At the DFT-LDA level, wurtzite ZnTe (space group P63mc) (at 1.5 GPa) shows a theoretical E_gap of 1.26 eV. Experiment gives ZnTe (P63mc) a band gap of 2.3 eV (nanostructure, micro-photoluminescence of single nanowires at room temperature).

At the DFT (PBE) level, zinc-blende GaAs (space group F-43m) (remark: doubtful: the gap is so narrow that the bands may be crossed or inverted) shows a theoretical E_gap of 0.14 eV. When GaAs (F-43m) is measured, the band gap is 1.42 eV (zincblende, 300 K, spectroscopic ellipsometry).